Compound	Space group	Case	expt.	Theory	Remark	Result
ZnSiO₃	R3c	-	-	DFT (r2SCAN)	doubtful	lattice thermal conductivity at 300 K, averaged over x, y and z 10.87 W/mK; lattice contribution to the c-axis thermal conductivity at 300 K 11.26 W/mK; isotopically pure lattice thermal conductivity κ_pure at 300 K, averaged over x, y and z 11.10 W/mK
Al₄CN₂O	I4̄2m	at p = 9 GPa	-	PET-OMAD-S (machine-learned potential)	-	lattice thermal conductivity at 300 K, averaged over x, y and z 120.8 W/mK; phonon thermal conductivity perpendicular to the c-axis at 300 K 123.0 W/mK; lattice contribution to the c-axis thermal conductivity at 300 K 116.4 W/mK; isotopically pure lattice thermal conductivity κ_pure at 300 K, averaged over x, y and z 121.0 W/mK
InGa₃Al₂As₆	P3m1	-	-	PET-OMat-S (machine-learned potential)	-	lattice thermal conductivity at 300 K, averaged over x, y and z 16.02 W/mK; phonon thermal conductivity perpendicular to the c-axis at 300 K 18.70 W/mK; lattice contribution to the c-axis thermal conductivity at 300 K 10.67 W/mK; isotopically pure lattice thermal conductivity κ_pure at 300 K, averaged over x, y and z 16.18 W/mK
Mg₃ZnO₄	P6̄m2	at p = 6 GPa	-	PET-MAD-S 1.6 (machine-learned potential)	-	lattice thermal conductivity at 300 K, averaged over x, y and z 39.17 W/mK; phonon thermal conductivity perpendicular to the c-axis at 300 K 32.53 W/mK; lattice contribution to the c-axis thermal conductivity at 300 K 52.47 W/mK; isotopically pure lattice thermal conductivity κ_pure at 300 K, averaged over x, y and z 41.39 W/mK
Al₃BP₄	Pmm2	-	-	PET-MAD-S 1.6 (machine-learned potential)	-	lattice thermal conductivity at 300 K, averaged over x, y and z 56.96 W/mK; isotopically pure lattice thermal conductivity κ_pure at 300 K, averaged over x, y and z 57.21 W/mK
AlSiP	P3m1	-4.5% biaxial strain in the (0001) plane	-	PET-MAD-S 1.6+D3(BJ) (machine-learned potential)	-	lattice thermal conductivity at 300 K, averaged over x, y and z 99.79 W/mK; phonon thermal conductivity perpendicular to the c-axis at 300 K 101.1 W/mK; lattice contribution to the c-axis thermal conductivity at 300 K 97.18 W/mK; isotopically pure lattice thermal conductivity κ_pure at 300 K, averaged over x, y and z 101.2 W/mK
HgZnTe₂	I4̄2d	-	-	PET-MAD-S 1.6+D3(BJ) (machine-learned potential)	-	lattice thermal conductivity at 300 K, averaged over x, y and z 1.920 W/mK; phonon thermal conductivity perpendicular to the c-axis at 300 K 1.910 W/mK; lattice contribution to the c-axis thermal conductivity at 300 K 1.941 W/mK; isotopically pure lattice thermal conductivity κ_pure at 300 K, averaged over x, y and z 1.934 W/mK
cubic BAs	F4̄3m	-	thermal conductivity = 1160 W/(m K) (295 K, time-domain thermoreflectance)	PET-OMat-S (machine-learned potential)	-	lattice thermal conductivity at 300 K, averaged over x, y and z 1023 W/mK; isotopically pure lattice thermal conductivity κ_pure at 300 K, averaged over x, y and z 1156 W/mK